## CaMnAl₆ (P4/mmm)
MACE-MPA-0 (machine-learned potential) results
remark: doubtful: it relaxed to a cell whose proportions differ from the given one's by over 8%
softest optical mode frequency at q = 0 (negative if unstable): 118.7 cm-1

## HfTi₅C₄ (P3m1), external pressure of 4 GPa
r²SCAN results
average volume per atom: 12 A^3/atom

## Ti₅Pb₃ (P6₃/mcm)
SevenNet-0 (machine-learned potential) results
bulk modulus K: 77 GPa

## Cu3AsSe4 (I-42m), +0.5% biaxial strain in the (110) plane
r²SCAN results
ε⊥ (normal to the (110) plane): -0.446 %

## Sc4PdPt3 (R-3m)
MACE-MPA-0 (machine-learned potential) results
formation energy from the elements: -1.2 eV per atom

## C18H10F3NO6S4 (P-1), at 2 GPa
rVV10 results
average volume per atom: 10 A^3/atom
experiment: C18H10F3NO6S4 (P-1) at ambient pressure: volume 11.74 Å³/atom (300 K, diffraction)

## cubic KCdF₃, constrained to the RbCdF₃ lattice
PBEsol+D3(BJ) results
threshold energy for strong absorption (10 per micrometer): 5.197 eV
reflectivity at 589 nm: 4.636 %
RI at 589 nm: 1.549
extinction coefficient at 589 nm: 0.000
RI at 193 nm: 1.695
extinction coefficient at 193 nm: 0.504
experiment: unstrained KCdF3 (Pnma): refractive index 1.46 (at 589 nm)

## Sc₆P₂SbAs₃ (Cm)
r²SCAN results
DOS near EF (about ±0.4 eV): 0.150 states/eV per atom

## Rh₄CuZnGa₂ (P4/mmm), ordered, space group P4/mmm, 33% unlike pairs
PET-MAD-S 1.6 (machine-learned potential) results
energy relative to the P4/mmm ordering with 100% unlike pairs: 34.55 meV atom⁻¹

## Mg₈TiSi₃S₁₆ (Pm)
B3PW91 results
calculated smallest valence-to-conduction band gap at the same k-point: 3.705 eV

## Cs4Ge2Cl4IBr3 (Amm2)
PBEsol results
average volume per atom: 35 A^3/atom

## Ga₅N₂P₂As (Imm2), uniaxial strain ε = -1% along [010]
r²SCAN results
average electron effective mass: 0.11 m_e

## Hf₂TiIrO₈ (C2/m), ε_biax = -4.5% in the (001) plane, all other strains zero
vdW-DF2 results
DOS near EF (about ±0.4 eV): 0.353 states/eV per atom
spin polarization P close to the Fermi level: -36.40 %
maximum atom-resolved spin moment: 0.577 μ_B

## LiHg₂TlTe₄ (C2)
HSE06 results
remark: doubtful: it includes the strain energy of another functional's geometry
total-energy difference E − E(ordered I4̄2m): 1.600 meV atom⁻¹

## NbVI₆ (P3̄1m)
PBEsol+DMFT results
maximum long-time d-shell magnetic moment in the paramagnetic phase: 2.853 μ_B
largest equal-time local magnetic moment of any d shell: 3.050 μ_B

## Ta2NbWSe8 (Pmm2)
rev-vdW-DF2 results
calculated electronic band gap: 0.0 eV

## La2Pd4Pt2Si (C2/m)
r²SCAN results
density ρ: 11.04 g/cc
average nearest-neighbor distance: 2.574 angstrom
unit cell dimension a: 9.845 angstrom
cell length b: 5.771 angstrom
unit-cell edge length c: 6.105 angstrom
conventional-cell β: 103.3 degrees

## gray As (R3̄m), (0001) in-plane biaxial strain of +2.4%
PET-OMat-S+D3(BJ) (machine-learned potential) results
remark: without LO-TO splitting
top zone-centre optical mode: 244 cm-1
experiment: unstrained As (R-3m): highest zone-centre phonon 257 cm⁻¹ (A1g mode, crystalline As, Raman spectroscopy)

## MgCd₄Zn₃Te₈ (P3m1)
HSE06 results
calculated smallest valence-to-conduction band gap at the same k-point: 1.613 eV

## Ga₄SbP₃ (P6₃mc)
B3PW91 results
calculated electronic band gap: 1.7 eV

## Re₅Si (Cmmm)
PBEsol results
softest optical mode frequency at q = 0 (negative if unstable): 52.27 cm-1

## Pb₂RuBiO₆ (Fm3̄m)
HSE06 results
formation energy from the elements: -0.9 eV per atom

## Ba₄WSnO₈ (P4/mmm)
MACE-MPA-0 (machine-learned potential) results
softest optical mode frequency at q = 0 (negative if unstable): 46.87 cm-1

## RbLiPtF₆ (P3̄1c)
r²SCAN results
remark: doubtful
average electron effective mass: 6.88 m_e

## AuGa2PSe2 (I-4m2)
r²SCAN results
median energy of optical excitations: 3.891 eV

## Zn₂SnTe₄ (I4̄2m)
PET-OMAD-S (machine-learned potential) results
average volume per atom: 31 A^3/atom

## Fe₅Mn₃ (I4/mmm)
MEAM (force field) results
elastic modulus C44: 108.5 GPa
Poisson's ratio (Voigt–Reuss–Hill average): 0.287
longitudinal sound velocity vl (polycrystalline): 5.754 km/s
transverse elastic wave velocity in the polycrystal: 3.146 km/s
Debye temperature from elastic constants: 457.4 K

## Pb2S3 (P21/c)
HSE06 results
formation energy from the elements: -0.2 eV per atom

## PtNi2CuRu4 (P4mm)
MACE-MPA-0 (machine-learned potential) results
formation energy from the elements: 0.2 eV per atom

## BeHg₃SeTe₃ (Amm2)
HSE06 results
formation energy from the elements: -0.3 eV per atom

## Ca5Pb4Al (P4/mmm), at 0.5 GPa
PET-MAD-S 1.6 (machine-learned potential) results
remark: doubtful: it relaxed to a cell whose proportions differ from the given one's by over 8%
average volume per atom: 29 A^3/atom

## InAlS₃ (R3c)
WC results
directionally averaged hole effective mass (harmonic mean): 0.656 m_e